HfY$_4$N$_5$ in R$\bar{3}$m by DFT (r2SCAN) → bulk modulus 190 GPa
Ge$_3$O$_7$H$_2$ in C2 by r2SCAN+rVV10 → bulk modulus 113 GPa
TaN in P-62m by DFT (r2SCAN) → bulk modulus 327 GPa; vs expt.: bulk modulus = 288 GPa (powder, synchrotron X-ray diffraction in a diamond anvil cell)
TiCrSbO$_6$ in Cmm2 by r2SCAN+U → bulk modulus 225 GPa
CdIr$_5$NiMgB$_2$ in P2/m by DFT (r2SCAN) → bulk modulus 230 GPa
VAuO$_4$ in C2/c by DFT (r2SCAN) → bulk modulus 30 GPa
Al$_2$In$_2$LiSb$_3$Te$_2$ in I$\bar{4}$m2 by r2SCAN+rVV10 → bulk modulus 41 GPa
NaCl-type ThGe by DFT-PBEsol → bulk modulus 94 GPa
Na$_7$O$_4$H in R3m by DFT (r2SCAN) → bulk modulus 42 GPa
tetragonal CoRh$_2$Sb by DFT (r2SCAN) → bulk modulus 201 GPa
CaCs$_3$H$_5$ in Immm by r2SCAN+rVV10 → bulk modulus 15 GPa
PbSiO$_4$ in I4$_1$/amd by DFT (r2SCAN) → bulk modulus 165 GPa
Ac$_4$AsSe$_3$ in Pm$\bar{3}$m by DFT (r2SCAN) → bulk modulus 68 GPa
Ac$_2$LaBa$_2$AsS$_4$ in I4/mmm by DFT (r2SCAN) → bulk modulus 61 GPa
ZnS (zinc monosulfide) in Pa$\bar{3}$ by r2SCAN+rVV10 → bulk modulus 78 GPa; vs expt.: ZnS (sphalerite, F-43m): bulk modulus = 77.1 GPa (298 K, adiabatic)
Pd$_2$ThSi$_2$ in I4/mmm by DFT (r2SCAN) → bulk modulus 155 GPa